DFT results

Q: What does PBE+D3(BJ) give for demicheleite-(Cl) (BiSCl) [Pnma] (+3% biaxial strain in the (001) plane)?
A: The volume per atom is 25.7 Å3/atom.
Experimentally, unstrained BiSCl (Pnma) has a volume of 25.33 Å³/atom (diffraction).

Task: estimate the r2SCAN meta-GGA result for cubic lithium bismuthide [Fm3̄m, No. 225].
Answer: softest optical mode frequency at q = 0 (negative if unstable) 155.3 1/cm

Q: What does rev-vdW-DF2 give for WSeTe [P6₃mc, No. 186]?
A: The calculated energy gap is 0.64 eV.

Task: estimate the GGA-PBE result for Lu₂ScIn₉ [P3̄m1, No. 164] (ε_biax = -1.6% in the (112̄0) plane).
Answer: volume per atom 23.8 Å3/atom

Task: estimate the GGA-PBE result for Lu2VCrO6 [P4/mmm].
Answer: formation energy -2.50 eV atom⁻¹

Task: estimate the GGA-PBEsol result for CoNi3 [P4/mmm].
Answer: net spin moment 0.88 μB per atom
In experiments on CoNi3 (Fm-3m), the saturation moment per atom is 0.9 μB (extrapolated to 0 K and infinite field, magnetic induction).

Task: estimate the PBE+D3(BJ) result for demicheleite-(Br) (bismuth sulfobromide) [Pnma, No. 62] ((010) plane strained biaxially by +2%, remaining dimensions unchanged).
Answer: electron effective mass m* 0.39 m0

Task: estimate the MACE-MPA-0 (machine-learned potential) result for Sc₅AlN₆ [R3, No. 146] (remark: doubtful).
Answer: volume per atom 12.9 Å3/atom

Q: What does PBE+U give for Sr₂SbCoO₅ [Ima2, No. 46]?
A: The net spin moment is 0.00 μB per atom.

Task: estimate the GGA-PBE result for CsPbFBr2 [P4/mmm].
Answer: directional harmonic mean hole mass ⟨1/m_h*⟩⁻¹ 0.233 m0

Q: What does TASK give for MoSSe [P6₃mc, No. 186] (ε_biax = +2.25% in the (0001) plane)?
A: The calculated energy gap is 0.73 eV.
Experiment gives MoSSe (P3m1) an optical gap of 1.68 eV (film, 1 layer, photoluminescence).

Q: What does r2SCAN meta-GGA give for alpha-NiS [P63/mmc] (+2% uniaxial strain along [1-100]) (remark: without LO-TO splitting)?
A: The highest-frequency Γ mode without LO–TO splitting is 294 1/cm.
When unstrained NiS (R3m) is measured, the highest zone-centre phonon is 370 cm⁻¹ (Raman).

Q: What does GGA-PBEsol give for FeCoB₂ [Pmc2₁, No. 26]?
A: The net spin moment is 0.25 μB per atom.

Task: estimate the MACE-MPA-0 (machine-learned potential) result for Ga₅ScN₆ [R3, No. 146].
Answer: formation energy -0.69 eV atom⁻¹

Q: What does PET-MAD-S 1.6 (machine-learned potential) give for Pb₃C₂Ge [P3m1, No. 156]?
A: The Hill shear modulus is 27.13 GPa, the modulus of elasticity (Hill average) is 70.58 GPa, the elastic stiffness c11 is 96.89 GPa, the elastic stiffness c12 is 37.40 GPa, the elastic stiffness c13 is 39.52 GPa and the elastic stiffness c33 is 105.0 GPa.

Task: estimate the SevenNet-l3i5 (machine-learned potential) result for NiCuIn [P3m1, No. 156].
Answer: formation energy -0.03 eV atom⁻¹